With MS2, we obtain for BaCaTiSnO6 in F-43m (remark: doubtful: the cell and its end members may not have kept one structure) a ΔH_mix relative to Ba2TiSnO6 (Fm-3m) and Ca2TiSnO6 (Fm-3m) of 11.66 meV per atom.
With TASK, we obtain for ScGe2InSe5 in P3m1 an electronic DOS in a window of about ±0.2 eV centered on the Fermi energy of 0.223 states/eV per atom.
Calculations on Ba2CdF6 in Immm with HSE06 yield a computed energy gap of 6.83 eV.
With PBEsol on HSE06 bands + spin-orbit coupling, we obtain for CdI2-type HfS2 (uniaxial [1-100] strain of +1%) an isotropically averaged electron mobility μe at 300 K of 27.16 cm2/V·s, a longitudinal electron mobility (parallel to stress, 300 K) of 25.87 cm2/V·s, a mean electron mobility transverse to the applied stress at 300 K of 27.81 cm2/V·s, a hole mobility μh at 300 K (averaged over directions) of 21.48 cm2/V·s, a 300 K mobility of holes in the loading direction of 8.959 cm2/V·s and a 300 K mobility of holes averaged over directions perpendicular to the stress of 27.74 cm2/V·s.
With r2SCAN, we obtain for Be3MgS2Se2 in R3m a hole effective mass (harmonic mean over directions) of 0.605 mₑ.
Calculations on ZnO in F-43m (+0.8% biaxial strain in the (110) plane) with MACE-MPA-0 (machine-learned potential) yield a V/N of 12.5 Å^3/atom. Experimentally, unstrained ZnO (P63mc) has a volume of 11.90 Å³/atom (298 K, diffraction).
With PBEsol, we obtain for tetragonal WO3 in P4/ncc (uniaxial [110] strain of -1.5%) (remark: without LO-TO splitting) a maximum zone-center phonon frequency (no LO-TO splitting) of 1060 1/cm.
With WC, we obtain for TaB2 in P63/mmc (remark: doubtful: it includes the strain energy of another functional's geometry) a ΔHf of -0.75 eV atom⁻¹. In the lab, TaB2 (P6/mmm) shows a formation enthalpy of -50 kcal/mol (298 K).